At the WC level, Ni2AsBr (P-4m2) (+2.4% uniaxial strain along [100]) shows a calculated E$_{gap}$ of 0.00 eV.
At the PBE level, L10 FeNi (P4/mmm) shows a total magnetic moment per atom of 1.60 μB per atom. When FeNi (alloy, Fm-3m) is measured, the saturation moment per atom is 1.64 μB (magnetic induction).
At the LDA level, tetragonal CrN (chromium(III) nitride) (I4/mmm) (-2.4% biaxial strain parallel to (001)) shows a total magnetic moment per atom of 0.00 μB per atom.
According to RPBE, orthorhombic copper gold germanide (CuAuGe$_2$) (Pmn2$_1$) (at the lattice parameters of IrAuGe$_2$) has a mean density of states in a window of roughly ±0.2 eV centred on E$_F$ of 0.383 states/eV per atom.
According to PBEsol, orthorhombic ZrO$_2$ (zirconium(IV) oxide) (Pbcn) has a wavenumber of the lowest-lying optical phonon at the Brillouin zone centre (negative if imaginary) of 89.82 cm-1, a relative permittivity ε$_r$ (electronic contribution, averaged over directions) of 5.174 and a static refractive index n(0) averaged over directions of 2.275. In experiments on ZrO2 (phase not stated), the electronic permittivity is 4.8 (from refractive index squared) and the refractive index is 2.2 (average index).
According to SCAN, rhombohedral strontium aluminum tin oxide (SrAl$_2$SnO$_6$) (R32) has a conduction-band effective mass of 0.31 m₀.
At the rev-vdW-DF2 level, monoclinic Sn$_3$GeO$_4$ (P2$_1$) shows an atomic volume of 18.2 A^3/atom.
At the PBE level, orthorhombic barium hafnium zirconium oxide (Ba$_3$HfZr$_2$O$_9$) (Cmmm) (-3% biaxial strain parallel to (001)) (remark: doubtful) shows a directionally averaged hole effective mass (harmonic mean) of 1.151 m₀.
At the PBE level, cubic strontium calcium titanium oxide (Sr$_7$CaTi$_8$O$_{24}$) (Pm-3m) (-1% biaxial strain parallel to (111)) shows an atomic volume of 12.0 A^3/atom.
At the PBE level, trigonal Ge$_2$SbInSe$_5$ (P3m1) (remark: doubtful) shows a conduction-band effective mass of 0.36 m₀.
According to r2SCAN, CaCu5-type lanthanum pentanickel (+1.6% biaxial strain parallel to (0001)) has a calculated E$_{gap}$ of 0.00 eV. As measured, unstrained LaNi5 (P6/mmm) has a band gap of 0 eV (a metal, no gap).
At the PBE level, Sc2InN3 (I4/mmm) (-2.25% uniaxial strain along [001]) shows a wavenumber of the lowest-lying optical phonon at the Brillouin zone centre (negative if imaginary) of 129.2 cm-1.
At the PBEsol level, theta-aluminum(III) oxide (under uniaxial strain of +1% in the [001] direction) shows a wavenumber of the lowest-lying optical phonon at the Brillouin zone centre (negative if imaginary) of 188.0 cm-1, a relative permittivity ε$_r$ (electronic contribution, averaged over directions) of 3.200 and a static refractive index n(0) averaged over directions of 1.789. Experiment gives unstrained Al2O3 (phase not stated) an electronic permittivity of 3.1 (from n squared) and a refractive index of 1.76 (mean index).
According to PET-OMat-S (machine-learned potential), orthorhombic PbCsClI$_2$ (Pmmm) has a ΔH$_f$ of -1.30 eV per atom.
At the LDA level, fcc cobalt metal shows a Debye characteristic temperature from elastic data of 549.9 K. As measured, it has a Debye temperature of 410 K (cubic).
At the PBE level, anti-CdI2-type dititanium monoxide (P-3m1) (+1.5% biaxial strain parallel to (0001)) shows a mean density of states in a window of roughly ±0.2 eV centred on E$_F$ of 0.366 states/eV per atom.